Simulation summary

Formula & Symmetry & System & Theory & Result & expt. \\
\hline
MgZn2SSe2 & I-4m2, #119 & - & DFT-PBEsol & lowest optical phonon at the zone centre (negative if imaginary) 60.59 cm⁻¹; mean electronic relative permittivity 6.002; mean lattice thermal conductivity at 300 K 11.10 W/(m K); lattice thermal conductivity across the c axis at 300 K 12.74 W/(m K); mean lattice thermal conductivity at 300 K with a single isotope of each element 11.59 W/(m K); long-wavelength refractive index (mean over directions) 2.450 & - \\
stishovite (silicon(IV) oxide) & - & under 2 GPa pressure & B3LYP & calculated band gap 7.95 eV & SiO2 (P42/mnm) at ambient pressure: optical gap 8.75 eV (single crystal, 290 K, optical absorption threshold) \\